Calculated properties

rhombohedral ordered Ge1.5Si1.5N4 in R3, ε_[0001] = +1.5%, uniaxial | GW (G0W0@r²SCAN) | calculated band gap Eg 4.98 eV
rhombohedral CaCoF6 in R-3m | HISS (remark: doubtful: the run may have ended in a false, metastable or unconverged electronic or spin state) | calculated band gap Eg 0.00 eV
1T-S2Ti, +3% shear deformation between [1-100] and [11-20] | DFT (LDA) | calculated band gap Eg 0.00 eV; vs lab value: unstrained S2Ti (CdI2 type, P-3m1): band gap 0.3 eV (single crystal)
orthorhombic NiRh6V5 in Immm | hybrid DFT (HSE06) | calculated band gap Eg 0.00 eV
trigonal BrCuITl in P3m1 | hybrid DFT (HSE06) | calculated band gap Eg 2.05 eV
monoclinic ordered Mg0.5Zn0.5O in C2/m | hybrid DFT (HSE06) | calculated band gap Eg 3.93 eV; vs lab value: Mg0.5Zn0.5O (alloy, P63mc): band gap 4.5 eV (film)
tetragonal InTe in I4/mcm, biaxially strained by -0.8% in the (100) plane | hybrid DFT (HSE06) | calculated band gap Eg 0.29 eV; vs lab value: unstrained InTe (tetragonal TlSe-type, I4/mcm): band gap 0.4 eV (77 K, scanning tunnelling spectroscopy)
monoclinic Ca2GaPt2Sn3 in Cm | hybrid DFT (HSE06) | calculated band gap Eg 0.00 eV